First-principles data

According to r2SCAN+rVV10, BiRuF7 (space group P21) has a mean atomic volume of 15 Å3/atom. According to r2SCAN+U, MgMn5Ti(PO4)6 (space group P1) has a mean atomic volume of 12 Å3/atom. At the r2SCAN level, orthorhombic ZnAl$_2$Si$_2$ (space group #63) shows a mean atomic volume of 18 Å3/atom. At the r2SCAN+rVV10 level, orthorhombic Bi$_2$MoO$_5$ (space group #65) shows a mean atomic volume of 17 Å3/atom. At the r2SCAN+rVV10 level, triclinic HgGeMoBr$_6$ (space group #2) shows a mean atomic volume of 31 Å3/atom. At the r2SCAN level, NbWMn6 (space group P3m1) shows a mean atomic volume of 14 Å3/atom. At the r2SCAN level, trigonal Na$_9$Li$_4$Fe$_3$Zr$_3$Ti$_5$O$_{27}$ (space group #143) shows a mean atomic volume of 11 Å3/atom. According to rev-vdW-DF2, rhombohedral silicon sesquitelluride (Si$_2$Te$_3$) (space group #148) has a mean atomic volume of 33 Å3/atom. According to r2SCAN, cubic ScVN$_2$ (space group #227) has a mean atomic volume of 10 Å3/atom. According to r2SCAN, c-boron nitride has a mean atomic volume of 6 Å3/atom. When BN (F-43m) is measured, the volume is 5.91 Å³/atom (diffraction). According to r2SCAN+rVV10, LiTi2Te4 (space group R-3m) has a mean atomic volume of 27 Å3/atom. At the r2SCAN+U level, orthorhombic copper metagermanate (CuGeO$_3$) (space group #57) shows a mean atomic volume of 12 Å3/atom. Experimentally, CuGeO3 (Pmma) has a volume of 11.98 Å³/atom (diffraction). At the r2SCAN level, trigonal SrBi$_2$NiSe$_5$ (space group #143) shows a mean atomic volume of 28 Å3/atom. According to r2SCAN, MgMoCo (space group Pm) has a mean atomic volume of 16 Å3/atom. At the r2SCAN+rVV10 level, YbSiBr6 (space group P-3) shows a mean atomic volume of 36 Å3/atom. According to r2SCAN+rVV10, orthorhombic MnZn$_2$Ga$_2$P$_4$ (space group #17) has a mean atomic volume of 19 Å3/atom. At the r2SCAN+rVV10 level, TaNbGe2As6 (space group P2/m) shows a mean atomic volume of 20 Å3/atom. At the r2SCAN+rVV10 level, Au2WSiTe5 (space group R3m) shows a mean atomic volume of 28 Å3/atom. At the r2SCAN level, tetragonal NiAlSi$_2$P$_4$ (space group #121) shows a mean atomic volume of 18 Å3/atom. According to r2SCAN+U+rVV10, trigonal LiFe$_3$O$_2$Cl$_6$ (space group #164) has a mean atomic volume of 19 Å3/atom. At the r2SCAN level, Mn5FeCo4 (space group P4/mmm) shows a mean atomic volume of 12 Å3/atom. At the r2SCAN level, ScAl2N3 (space group I4cm) shows a mean atomic volume of 11 Å3/atom. According to HSE06+D3, orthorhombic Ti$_4$OsCu (space group #65) has a mean atomic volume of 14 Å3/atom. At the r2SCAN+rVV10 level, rhombohedral NiHf$_2$GeTe$_5$ (space group #160) shows a mean atomic volume of 28 Å3/atom.